Simulation summary

| Compound | Space group | Case | Functional | Remark | Result | lab value |
|---|---|---|---|---|---|---|
| monoclinic InSe | - | 2D slab, number of layers: 2 | PBE+D3(BJ) | doubtful | hole effective mass mh* harmonically averaged over directions 4.783 m_0 | - |
| ordered InTe0.5Se0.5 | P3m1 | 2D slab, number of layers: 3 | HSE06@PBE | doubtful | CBM depth below vacuum 4.5 eV | - |
| M'-type YTaO4 | - | (010) surface, film thickness 16.6 Å | HSE06@PBE | - | calculated lowest direct bandgap 6.191 eV | bulk YTaO4 (C2/c): optical gap = 5.0 eV (single crystal, absorption edge from Tauc plots of polarized transmittance) |
| ordered Al0.25In0.75N | P-43m | - | DFT (LDA) | - | B0 158 GPa | - |
| LaFeSi | P4/nmm | (100) surface, film thickness 4.0 Å | DFT-PBEsol | - | electronic density of states near the Fermi level (within about 0.2 eV) 0.448 states/eV per atom; spin polarization near the Fermi level -42.62 %; highest spin moment of any atom 1.193 μ_B | - |
| TiSiC2 | P6_3mc | (11-20) surface, film thickness 6.4 Å | DFT-PBE | - | CBM depth below vacuum 3.4 eV | - |
| MgZn3S3Se | Cm | (010) surface, 7.8 Å film | PBE+D3 | - | IP 6.2 eV | - |
| Ga3Al2PAs4 | Cm | - | DFT-PBE | - | me* 0.07 m_0 | - |